{"compound": "Ca3Y", "space_group": "Cmmm", "method": "WC", "cell volume per atom [Å³ per atom]": 36.3}
{"compound": "RbZn2Cl5", "space_group": "C2", "method": "HSE06 hybrid DFT", "mean distance between the Cl site and its first-shell neighbors [Å]": 2.285}
{"compound": "Sc2AuGe3", "space_group": "P3m1", "method": "PET-MAD-S 1.6 (machine-learned potential)", "cell volume per atom [Å³ per atom]": 18.5}
{"compound": "Ba5Mg", "space_group": "P-62m", "method": "r2SCAN+SOC", "formation energy from the elements [eV atom⁻¹]": 0.07}
{"compound": "Pt7Pd", "space_group": "Fm-3m", "system": "pressure: 3 GPa", "method": "OFR2", "cell volume per atom [Å³ per atom]": 14.9}
{"compound": "CoNi3SiGe", "space_group": "P3m1", "method": "DFT-LDA", "computed Eg [eV]": 0.00}
{"compound": "Mg3HfTi2Pt6", "space_group": "Cmmm", "method": "AM05", "electronic DOS in a window of about ±0.4 eV centered on the Fermi energy [states/eV per atom]": 0.590, "spin polarisation near the Fermi level [%]": 3.01, "maximum site-projected spin moment [μ_B]": 0.399}
{"compound": "HfZrMo4O16", "space_group": "C2", "system": "at 20 GPa", "method": "r2SCAN meta-GGA", "cell volume per atom [Å³ per atom]": 11.1}
{"compound": "La2AgHg", "space_group": "Fm-3m", "method": "RPA@r2SCAN", "formation energy from the elements [eV atom⁻¹]": -0.34}
{"compound": "CoAg7", "space_group": "I4/mmm", "method": "PBEsol+DMFT", "largest persistent d-electron local moment in the paramagnet [μ_B]": 1.885, "max. instantaneous d moment [μ_B]": 1.959}
{"compound": "Ba2SrUO6", "space_group": "Fm-3m", "method": "MACE-MPA-0 (machine-learned potential)", "cell volume per atom [Å³ per atom]": 18.2}
{"compound": "Mn2Au3Al", "space_group": "P4mm", "method": "PBEsol+DMFT", "computed Eg [eV]": 0.00}
{"compound": "In4GaAlAs6", "space_group": "Cm", "system": "under biaxial strain of -1.6% in the (001) plane", "method": "r2SCAN meta-GGA", "computed direct band gap [eV]": 0.498}
{"compound": "Na2AgTlF6", "space_group": "R3", "system": "pressure: 5 GPa", "method": "r2SCAN meta-GGA", "computed direct band gap [eV]": 1.141}
{"compound": "LaHf", "space_group": "Pm-3m", "method": "AM05", "formation energy from the elements [eV atom⁻¹]": 0.35}
{"compound": "CSe2", "space_group": "P42/mnm", "system": "at 0.5 GPa, started as P42/mnm", "method": "HSE06+D3", "cell volume per atom [Å³ per atom]": 31.4}
{"compound": "ordered Cs0.5K0.5CuC2", "space_group": "P4/mmm", "method": "HSE06 hybrid DFT", "computed direct band gap [eV]": 2.957, "median optical transition energy E_med [eV]": 6.159}
{"compound": "Na2SnCl4", "space_group": "Cmmm", "system": "at the lattice parameters of Na2SnBr4", "method": "DFT (PBEsol)", "B0 [GPa]": 8}
{"compound": "BaFeSeO6", "space_group": "P312", "system": "at the lattice parameters of BaFeTeO6", "method": "M08-SO", "magnetic moment per atom [μB/atom]": 0.22}
{"compound": "Sn3PtS7Te", "space_group": "R3m", "system": "+3% [0001] uniaxial strain", "method": "HLE17", "hole eff. mass (directional harmonic avg.) [m_e]": 0.641}
{"compound": "Gd2S3-type Y2O3", "space_group": "Pnma", "system": "-2% uniaxial strain along [010]", "method": "HSE06 hybrid DFT", "cell volume per atom [Å³ per atom]": 12.6, "experiment": "unstrained Y2O3 (Ia-3): volume 14.87 Å³/atom (diffraction)"}
{"compound": "ordered Hf0.5Ti0.5Zr2Si2", "space_group": "P4/m", "system": "under biaxial strain of -2% in the (001) plane", "method": "PET-OMat-S (machine-learned potential)", "cell volume per atom [Å³ per atom]": 17.8}
{"compound": "C6H10Cl4N4Pt", "space_group": "P-1", "method": "RS-DDH", "computed Eg [eV]": 5.35}
{"compound": "RbUO3Cl", "space_group": "P21/m", "system": "+1% uniaxial strain along [100]", "method": "PBEsol+SOC", "computed Eg [eV]": 1.37}
{"compound": "CoPt3", "space_group": "P4/mmm", "method": "WC", "magnetic moment per atom [μB/atom]": 0.70, "experiment": "Co0.25Pt0.75 (Pm-3m): saturation moment per atom 0.61 μB"}
{"compound": "BaYO6I", "space_group": "P312", "method": "r2SCAN+SOC", "effective mass of electrons [m_e]": 0.62}
{"compound": "In2Ge2O7", "space_group": "P43212", "method": "OFR2", "computed direct band gap [eV]": 1.940, "experiment": "In2Ge2O7 (C2/m): band gap 4.43 eV"}
{"compound": "BaPdSe3", "space_group": "P63/mmc", "method": "N12", "formation energy from the elements [eV atom⁻¹]": -0.82}
{"compound": "C6H3Cl3", "space_group": "C2/c", "method": "r2SCAN+D3(BJ)", "hole eff. mass (directional harmonic avg.) [m_e]": 1.955}
{"compound": "C6H18Cl4P2Si", "space_group": "P21/c", "system": "pressure: 2 GPa", "method": "rVV10", "cell volume per atom [Å³ per atom]": 9.9, "experiment": "C6H18Cl4P2Si (P21/c) at ambient pressure: volume 11.17 Å³/atom (120 K, diffraction)"}
{"compound": "TaIr8", "space_group": "I4/mmm", "method": "MACE-MPA-0 (machine-learned potential)", "G_Hill [GPa]": 201.7, "VRH Young's modulus [GPa]": 515.2, "elastic stiffness constant C11 [GPa]": 670.3, "elastic stiffness constant C12 [GPa]": 206.4, "elastic stiffness constant C13 [GPa]": 278.7, "elastic stiffness constant C33 [GPa]": 598.6}
{"compound": "Au3AgIn3Sn2", "space_group": "C2221", "method": "SevenNet-0 (machine-learned potential)", "formation energy from the elements [eV atom⁻¹]": -0.19}